Computed values

crystal & space group & system & theory & remark & result & measured \\
\hline
tetragonal tin cadmium telluride SnCd3Te4 & No. 121 & - & AM05 & - & hole mass (harmonic mean over directions) 0.630 m_e & - \\
Lu5ScWO12 & P1 & on the lattice of YLu5WO12 & DFT-PBEsol & - & static permittivity 28.8 & - \\
tetragonal Ca-Cd-Bi compound CaCdBi & No. 139 & - & optB86b-vdW & - & density of states within about 0.2 eV of the Fermi level 0.259 states/eV per atom & - \\
tetragonal magnesium copper arsenide MgCuAs & No. 129 & - & DFT-r2SCAN & - & volume 16.4 Å³ per atom & volume 16.31 Å³/atom (diffraction) \\
CdSiP2 chalcopyrite & - & (100) in-plane biaxial strain of -1% & SevenNet-l3i5 (machine-learned potential) & - & energy relative to the unstrained cell 1.142 meV/atom; mean in-plane stress, positive in tension -0.852 GPa & - \\
tetragonal HfGeSe4 & No. 88 & uniaxial [100] strain of +2.4% & optB86b-vdW & - & density of states within about 0.4 eV of the Fermi level 0.311 states/eV per atom & - \\
L12 TiAl3 & - & uniaxial [110] strain of +1% & HSE12s & without LO-TO splitting & top optical phonon 356 cm⁻¹ & - \\
orthorhombic Ni-Ta-Al compound Ni2TaAl3 & No. 65 & at the lattice parameters of Ti2TaAl3 & PET-OMat-S (machine-learned potential) & - & lowest optical phonon at the zone centre (negative if imaginary) 20.38 cm⁻¹ & - \\
tetragonal indium aluminum phosphide InAlP2 & No. 115 & at a pressure of 1.5 GPa & GFN1-xTB (tight binding) & - & lowest optical phonon at the zone centre (negative if imaginary) 50.33 cm⁻¹ & - \\
triclinic hafnium titanium selenide Hf3TiSe8 & No. 1 & - & DFT-r2SCAN & - & mean electron mass 1.00 electron masses & - \\
VSn2S5Se & P3m1 & - & rVV10 & - & volume 22.4 Å³ per atom & - \\
orthorhombic hafnium gallium silicide HfGaSi & No. 74 & - & DFT-HSE06 & - & volume 16.2 Å³ per atom & - \\